Calculated properties

Within r2SCAN, a neutral Ga-on-Al antisite (site 4 of 4) in InGa2Al5N8 (Pmm2) (32-atom cell) is found to have a computed width of the largest electronic gap close to E_F of 2.487 eV and a computed occupied-unoccupied gap of 2.487 eV.
Within HSE06, Te substituting for P (next to 4 In) in InGaP2 (P-4m2) (1 in 12) (remark: doubtful: it includes the strain energy of another functional's geometry) is found to have a substitutional energy of 1.37 eV.
Within HSE06, a substitutional Al impurity at the Ge site (next to 2 C and 2 Ge) in CGe4Si (I-4m2, no. 119) (on 1 of 20 sublattice sites) is found to have a substitutional energy of -0.59 eV.
Within MS-PBEl, the (11-20) surface of Au2AgInSb (P3m1) (6.4 Å film) (remark: doubtful: it includes the strain energy of another functional's geometry) is found to have a surface formation energy of 0.56 J m⁻².
Within HSE06, Hf3Co2Ga4 (P-6) is found to have a bulk modulus B of 151 GPa.
Within PBEsol+D3(BJ), S substituting for Se (6-fold site) in rhombohedral Bi2Se3 (R-3m) (1 in 21) is found to have a computed width of the largest electronic gap close to E_F of 0.271 eV and a computed occupied-unoccupied gap of 0.271 eV. In the lab, undoped Bi2Se3 (quintuple-layer structure, R-3m) shows a band gap of 0.3 eV (ARPES).
CaIrSn(100) surface (P4/nmm, no. 129) (11.0 Å thick film) was studied in r2SCAN, where its average nearest-neighbor distance equals 2.727 Å, its z_max − z_min of the slab's atomic positions equals 9.509 Å and its minimum interatomic distance equals 2.606 Å.
ClCoHO(11-20) surface (P6_3mc, no. 186) (4.9 Å thick film) was studied in r²SCAN+rVV10, where its net magnetization equals 0.75 μ_B/atom.
A neutral Y-on-Mg antisite in MgY4AuZn2 (R-3m) (32-atom cell, from the pure elements) was studied in PET-MAD-S 1.6 (machine-learned potential) (remark: doubtful), where its formation energy E_f equals 1.12 eV.
GeNbTi(10-10) surface (P-62m, no. 189) (5.9 Å thick film) was studied in PBEsol, where its surface formation energy equals 2.56 J m⁻².
A substitutional Ni impurity at the Mn site (site 1 of 2) in Co4Mn3Si (I4/mmm, no. 139) (on 1 of 12 sublattice sites) was studied in PBEsol, where its near-Fermi-level density of states (DOS, window half-width ≈ 0.4 eV) equals 0.671 states/eV per atom, its spin polarization near E_F equals 53.40 %, its total spin moment m_s of the cell equals 50.08 Bohr magnetons and its maximum site-projected spin moment equals 2.833 Bohr magnetons.
Within r2SCAN, Au2MgScSi2 (Amm2, no. 38) is found to have a near-Fermi-level density of states (DOS, window half-width ≈ 0.4 eV) of 0.296 states/eV per atom.
Within mBEEF, neutral Cu at an interstitial site in BaF8Mo2 (Immm, no. 71) (33-atom supercell) (remark: not the ground state) is found to have a total spin moment m_s of the cell of 19 Bohr magnetons and a maximum site-projected spin moment of 3.238 Bohr magnetons.
YNiF5 (C2/c) was studied in PBEsol (remark: not the ground state), where its G_VRH equals 37.51 GPa, its Hill-averaged Young's modulus equals 100.1 GPa, its maximum site-projected spin moment equals 1.690 Bohr magnetons, its Poisson's ratio (Hill) equals 0.334, its aggregate compressional wave velocity V_P equals 6.063 km s⁻¹ and its transverse acoustic velocity v_T in polycrystalline form equals 3.027 km s⁻¹.
Within N12, a neutral Au monovacancy in AuBaS3Sc (P2_1/m, no. 11) (48-atom cell, μ_i = μ_i(pure element)) (remark: doubtful: it includes the strain energy of another functional's geometry) is found to have a formation energy E_f of -0.27 eV.
Within r2SCAN, B2Fe5(100) surface (Cmmm, no. 65) (7.2 Å thick film) is found to have a vacuum work function of 4.13 eV.